Crystal	Space group	Case	Theory	Remark	Result	measured
IrSr₂Zn	Amm2	-	r2SCAN	-	cell volume per atom 27.8 Å³/atom	-
AsRh₂SiSr	I4mm	-	PET-OMAD-S (machine-learned potential)	-	C44 69.03 GPa; Poisson's ratio (Hill) 0.240; polycrystalline longitudinal sound velocity 4.902 km s⁻¹; polycrystalline transverse sound velocity 2.869 km s⁻¹; θD from elastic constants 362.7 K	-
CuGeIn₂Sr	I4mm	using the SrAuIn₂Ge cell parameters	r2SCAN	without LO-TO splitting	highest phonon wavenumber at q = 0 (without LO–TO splitting) 180 cm-1	-
ordered Na₀.₅Li₁.₅O	P-4m2	-	PET-MAD-S 1.6+D3(BJ) (machine-learned potential)	doubtful: the cell is unstable against strain in DFT	C11 138.6 GPa; C12 70.64 GPa; C13 24.52 GPa; C33 187.8 GPa; C44 -35.68 GPa	-
Al₃CuP₂Se₂	P-4m2	-	B3LYP	-	calculated bandgap energy 2.54 eV	-
2H-tungsten(IV) selenide	-	+3.6% [11-20]/[0001] shear strain	LDA	-	calculated Eg^dir 1.618 eV	WSe2 (P63/mmc): smallest direct gap 1.69 eV (as the energy of the A exciton, extrapolated to 0 K, by reflectance contrast spectroscopy, on a flake 20 nm thick)
Rb4PdPtSe4	C2/m	-	SevenNet-l3i5 (machine-learned potential)	-	compression modulus 25 GPa	-
K₃LaTe₆Y₂	C2/m	-	PET-OMAD-S (machine-learned potential)	-	formation energy -1.37 eV atom⁻¹	-